DFT results

Crystal & Symmetry & Case & Method & Remark & Result & measured \\
\hline
GeSiCSn & P3m1 & - & r²SCAN & - & lowest Γ-point phonon frequency excluding acoustic modes (imaginary reported as negative) 83.67 cm^-1 & - \\
SiBiSe3 & P-31m & - & optB88-vdW & - & V/N 28.6 Å³/atom & - \\
Al4N2PSb & Pm & - & PBEsol & - & lowest Γ-point phonon frequency excluding acoustic modes (imaginary reported as negative) 68.69 cm^-1 & - \\
LaTlSSe & P$\bar{6}$m2 & - & r²SCAN & - & heat of formation -1.71 eV/atom & - \\
Ti$_6$In$_2$P & P$\bar{6}$2m & - & r²SCAN & - & density of states within about 0.2 eV of the Fermi energy 0.736 states/eV per atom & - \\
In$_2$GaN$_3$ & P$\bar{3}$m1 & at 15 GPa & PBEsol & - & V/N 10.8 Å³/atom & - \\
RuAgZn2 & P4/mmm & - & PBEsol & - & resistivity ρ at 300 K 6.2 uOhm cm & - \\
Cs3RbNi2O4 & Amm2 & - & PBEsol & doubtful & hole effective mass (harmonic mean over directions) 2.324 m₀ & - \\
SrCaPt$_2$Ge$_6$ & Amm2 & on the lattice of BaSrPt2Ge6 & HISS & - & density of states within about 0.2 eV of the Fermi energy 0.277 states/eV per atom & - \\
HfNi4Au & F-43m & - & r²SCAN & - & heat of formation -0.43 eV/atom & - \\
Sr2Mg2HfScPt4 & C222 & - & HSE06 & - & theoretical band gap 0.00 eV & - \\
Co4Ni2AlIn5 & I4/mmm & - & MACE-MPA-0 (machine-learned potential) & without LO-TO splitting & highest-frequency Γ mode without LO–TO splitting 247 cm^-1 & - \\
Mg$_2$SiTe$_4$ & I$\bar{4}$2m & - & GLLB-SC & - & electron band mass 0.67 m₀ & - \\
KRuF6 & R-3 & - & r²SCAN & doubtful & V/N 20.5 Å³/atom & - \\
L12 Pt$_3$In & Pm$\bar{3}$m & - & HISS & - & density of states within about 0.2 eV of the Fermi energy 0.558 states/eV per atom; average Fermi velocity 5.193 10⁵ m/s & - \\
Rb2HfBr4I2 & C2/m & - & PBEsol & - & heat of formation -1.65 eV/atom & - \\
cotunnite HfO$_2$ & Pnma & - & optB88-vdW & - & V/N 9.8 Å³/atom & HfO2 (P21/c): volume 11.53 Å³/atom (diffraction) \\
RbFeF$_6$ & R$\bar{3}$m & on the lattice of RbRuF6 & HSE06 & - & magnetic moment 0.38 μB per atom & - \\
CsPbBr3 & R-3c & - & r²SCAN & without LO-TO splitting & highest-frequency Γ mode without LO–TO splitting 158 cm^-1 & - \\
LiTiRhPb & F$\bar{4}$3m & - & LDA & - & incompressibility 141 GPa & - \\
Ba$_2$Ta$_2$O$_7$ & Imma & - & DD-r2SCANH & - & theoretical minimum direct energy gap 5.465 eV & - \\
Al4GaN5 & Immm & -3.6% biaxial strain in the (001) plane, other dimensions held & HSE06+BSE & - & 589 nm refractive index with excitonic contributions included 2.286 & - \\
In$_5$As$_4$Sb & I$\bar{4}$m2 & +0.8% uniaxial strain along [001] & SOGGA & - & lowest Γ-point phonon frequency excluding acoustic modes (imaginary reported as negative) 32.79 cm^-1 & - \\
BaCdPt$_2$Al & I$\bar{4}$m2 & on the lattice of BaCdPt2In & r²SCAN & - & density of states within about 0.2 eV of the Fermi energy 0.459 states/eV per atom & - \\